Calculated properties

| Crystal | Space group | Case | Theory | Remark | Result | experimental value |
|---|---|---|---|---|---|---|
| Nb₂Pd₂LiAg | Amm2, No. 38 | - | PBEsol | - | formation energy per atom 0.0 eV/atom | - |
| Ta₂CoAl₃ | R3̄m, No. 166 | - | HSE06 | without LO-TO splitting | maximum zone-center phonon frequency (no LO-TO splitting) 549 cm⁻¹ | - |
| SrTiO₃ | R3c, No. 161 | - | evGW0@r²SCAN | - | computed minimum direct band gap 4.075 eV | SrTiO3 (perovskite, Pm-3m): smallest direct gap = 3.75 eV (ellipsometry) |
| ordered SrTe₀.₂₅Se₀.₇₅ | R3̄m, No. 166 | - | PBEsol | without LO-TO splitting | maximum zone-center phonon frequency (no LO-TO splitting) 184 cm⁻¹ | - |
| Ge₄MgSSe₄ | R3m, No. 160 | - | r²SCAN | - | electron band mass 0.31 m_e | - |
| ordered Mg₀.₂₅Hg₀.₅Zn₀.₂₅Te | P4̄m2, No. 115 | - | r²SCAN | - | lowest zone-center optical phonon frequency (negative if imaginary) 23.05 cm⁻¹ | - |
| Sr₄Cd | Pm3̄m, No. 221 | - | LDA | - | volume 48 Å3/atom | - |
| Cd2Zn2SeTe3 | R3m | - | PET-OMAD-S (machine-learned potential) | - | formation energy per atom -0.4 eV/atom | - |
| CsHI₂ | I4/mcm, No. 140 | - | MACE-MPA-0 (machine-learned potential) | - | incompressibility 9 GPa | - |
| Ta₃AsP₂ | P6̄m2, No. 187 | - | PBEsol | - | bulk resistivity × MFP, basal plane 58.28 10⁻¹⁶ Ω m²; ρ × λ parallel to the c axis 45.06 10⁻¹⁶ Ω m²; Voigt-Reuss-Hill Poisson ratio ν_VRH 0.243; polycrystalline longitudinal sound velocity 5.650 km/s; polycrystalline transverse sound velocity 3.291 km/s; Debye characteristic temperature from elastic data 431.7 K | - |
| AlN | F-43m | +3.38% shear strain between [110] and [001] | DD-r²SCANH | - | computed VBM–CBM gap 5.3 eV | unstrained AlN (zincblende, F-43m): band gap = 5.34 eV |
| CuCd₂GaTe₄ | I4̄, No. 82 | - | HSE12s | - | volume 31 Å3/atom | - |
| SrSn | Cmcm, No. 63 | - | AM05 | - | computed VBM–CBM gap 0.0 eV | - |
| YTaO₄ | Cmc2₁, No. 36 | - | PBEsol | - | incompressibility 108 GPa | - |
| ordered TaAs₀.₅P₀.₅ | Pmc2₁, No. 26 | - | PBEsol | - | resistivity ρ at 300 K 45 μΩ cm | - |
| In₃SbSe₂ | Immm, No. 71 | pressure: 0.5 GPa | HSE06 | - | electronic DOS in a window of about ±0.2 eV centered on the Fermi energy 0.234 states/eV per atom | - |
| ordered In₂Sb₀.₅P₀.₅Bi | I4̄, No. 82 | - | HSE06 | - | enthalpy of mixing ΔH_mix from the I4̄2d end members In₂SbBi and In₂PBi 7.475 meV per atom | - |
| BeCdZn2S4 | R3m | - | PBEsol+U | - | electron band mass 0.22 m_e | - |
| ordered Cs₀.₅Rb₀.₅BrF | I4mm, No. 107 | - | HSE06 | - | single-crystal elastic constant C33 35.37 GPa; single-crystal elastic constant C44 3.28 GPa; Voigt-Reuss-Hill Poisson ratio ν_VRH 0.340; polycrystalline longitudinal sound velocity 2.524 km/s; polycrystalline transverse sound velocity 1.242 km/s; Debye characteristic temperature from elastic data 133.8 K | - |
| InN | F-43m | +2.4% uniaxial strain along [111] | LDA (VWN) | - | computed VBM–CBM gap 0.0 eV | unstrained InN (zincblende, F-43m): band gap = 0.61 eV (direct) |
| LaH2I | P-3m1 | +3.6% shear strain between [11-20] and [0001] | LDA | without LO-TO splitting | maximum zone-center phonon frequency (no LO-TO splitting) 1071 cm⁻¹ | - |
| CdHfN2 | P3m1 | - | HSE06 | - | volume 14 Å3/atom | - |
| NbNi6Si | P-6m2 | - | PBEsol | - | resistivity ρ at 300 K 19 μΩ cm | - |
| PbCdSnS3 | P3m1 | - | PBEsol | - | volume 23 Å3/atom | - |